First-principles data

orthorhombic SrCdGeS$_4$ (space group Ama2, orthorhombic) / r²SCAN / mass density 3.83 g cm⁻³ / energy above the convex hull of competing phases -31 meV atom⁻¹ / energy of cohesion 3.80 eV atom⁻¹; vs experiment: density 3.908 g/cm³ (orthorhombic, X-ray density)
tetragonal YRh$_2$Ge$_2$ (space group I4/mmm, tetragonal) / r²SCAN / formation energy -0.96 eV atom⁻¹
orthorhombic In$_3$AsSe$_2$ (space group Immm, orthorhombic), (011) facet / RPBE (remark: on (011), O next to In, H to Se) / dissociative adsorption barrier of gas-phase H$_2$O (RPBE) 0.86 eV / dissociation barrier of adsorbed H$_2$O (RPBE) 1.00 eV / H$_2$O dissociation TS energy (RPBE) 0.863 eV / RPBE energy of H$_2$O fragments coadsorbed on neighboring sites 0.75 eV
monoclinic Ti$_2$Si$_2$O$_7$ (space group C2/m, monoclinic) / HSE / calculated E$_{gap}$ 3.16 eV
rhombohedral Co$_4$Ga$_3$Ge (space group R-3m, rhombohedral) / r²SCAN / shear elastic modulus 82 GPa / Young's modulus (Y) 215 GPa
Y3CrC3 (space group Cmcm) / r²SCAN+rVV10 / incompressibility 127 GPa
monoclinic ordered CuGaTe$_{0.5}$S$_{1.5}$ (space group C2, monoclinic) / r²SCAN+rVV10 / mass density 5.01 g cm⁻³ / energy above the convex hull of competing phases 41 meV atom⁻¹ / energy of cohesion 3.82 eV atom⁻¹
monoclinic stannous monofluorophosphate (space group P2$_1$/c, monoclinic) / the RPA on parting layers (on PBEsol's orbitals, with r²SCAN+rVV10's spacing and relaxation) / RPA exfoliation energy 14.5 meV Å⁻²
chalcopyrite silver selenogallate, gap: HSE06, wavelength: 589, thickness: 500 / r²SCAN with independent particles and HSE06's gap, where absorption reaches 1 per μm / threshold energy hν for an absorption coefficient of 1 per micron 1.54 eV
cubic Hf$_{27}$BC$_{26}$ (space group Fm-3m, cubic), non-spin-polarized / r²SCAN / mass density 12.61 g cm⁻³ / energy of cohesion 8.02 eV atom⁻¹ / density of states at the Fermi level 0.132 per eV per atom
monoclinic Y$_2$GaGe (space group P2$_1$/m, monoclinic) / r²SCAN / elongation of the equilibrium morphology 1.11 / equilibrium morphology flatness 1.11 / area-averaged γ of the equilibrium crystal shape (ECS) 1.08 J/m2 / ΔE$_f$ (5 nm particle) -0.696 eV atom⁻¹ / sphericity of the equilibrium crystal shape 0.87
orthorhombic LiGe$_2$Te$_3$ (space group Pnma, orthorhombic) / r²SCAN+rVV10 / magnetic moment per atom 0.00 Bohr magnetons per atom
cubic In$_4$GeS$_4$ (space group Pa-3, cubic) / the study of doping limits (r²SCAN, against HSE06's band edges) / E$_C$ − E$_F$ at the n-type doping limit -0.39 eV
monoclinic diantimony tritelluride (space group C2/m, monoclinic), Cl$_{i}$ / the study of a defect (r²SCAN+rVV10, against HSE06's band edges) / E$_f$(defect) at E$_F$ = (E$_V$ + E$_C$)/2 for the most favorable chemical potentials 1.17 eV / formation energy of the interstitial with the Fermi level at midgap, referenced to the pure element -0.25 eV
triclinic Pb$_2$Se$_5$ (space group P1, triclinic) / HSE06 with spin-orbit coupling where it matters, averaged at 300 K, over all directions / HSE06 mean hole effective mass m$_h$* 0.47 mₑ
orthorhombic W$_3$Be$_2$B$_2$ (space group Immm, orthorhombic) / r²SCAN / shear elastic modulus 226 GPa / Young's modulus (Y) 542 GPa
orthorhombic NaSn$_2$S$_3$ (space group Immm, orthorhombic), (105) facet / RPBE / surface formation energy 0.11 J/m2
tetragonal CaAg$_2$SnSe$_4$ (space group I-4, tetragonal) / r²SCAN / mass density 4.84 g cm⁻³ / energy above the convex hull of competing phases 75 meV atom⁻¹ / energy of cohesion 3.37 eV atom⁻¹
orthorhombic SrPd (space group Cmcm, orthorhombic) / GGA-PBEsol / shear elastic modulus 21 GPa / Young's modulus (Y) 54 GPa
orthorhombic Y$_2$Co$_2$Ga (space group Immm, orthorhombic), non-spin-polarized / r²SCAN / atomic volume 18.1 Å³ per atom
orthorhombic perovskite CaVO$_3$, (120) facet / r²SCAN / work function Φ 4.13 eV
tetragonal ZrZn$_2$Sn (space group P4/mmm, tetragonal), (111) facet / r²SCAN / surface formation energy 1.09 J/m2
Sc2ZrN3 (space group I4/mmm) / r²SCAN / formation energy -2.14 eV atom⁻¹
monoclinic CaLaN$_4$ (space group C2, monoclinic) / r²SCAN+rVV10 / mass density 4.74 g cm⁻³ / energy above the convex hull of competing phases 29 meV atom⁻¹ / energy of cohesion 5.17 eV atom⁻¹ / density of states at the Fermi level 0.46 per eV per atom
orthorhombic cadmium tin nitride (space group Pmc2$_1$, orthorhombic) / HSE / calculated E$_{gap}$ 0.50 eV
monoclinic Ca$_3$EuTi$_8$F$_{40}$ (space group Cm, monoclinic) / PBE0 / atomic volume 16.2 Å³ per atom
Mo3Sb7 (space group Im-3m), no spin / r²SCAN+rVV10 / atomic volume 22.0 Å³ per atom
MoAl35As18P18 (space group Pm) / r²SCANh / calculated E$_{gap}$ 0.57 eV
triclinic La$_7$CrNb$_{24}$O$_{72}$ (space group P1, triclinic) / r²SCAN (remark: the magnetic order is undecided) / highest magnetic moment on any atom 2.32 Bohr magnetons / saturation magnetization 0.02 T
orthorhombic Rh$_{16}$W$_7$SeO$_{48}$ (space group Fmmm, orthorhombic), (010) facet / r²SCAN / surface formation energy 1.20 J/m2
rhombohedral RbBiS$_2$ (space group R-3m, rhombohedral) / r²SCAN+rVV10 / calculated E$_{gap}$ 1.70 eV; vs experiment: band gap 1.36 eV (300 K, thermal gap)
tetragonal CaPt$_2$Ge$_2$ (space group P4/nmm, tetragonal) / r²SCAN / formation energy -0.83 eV atom⁻¹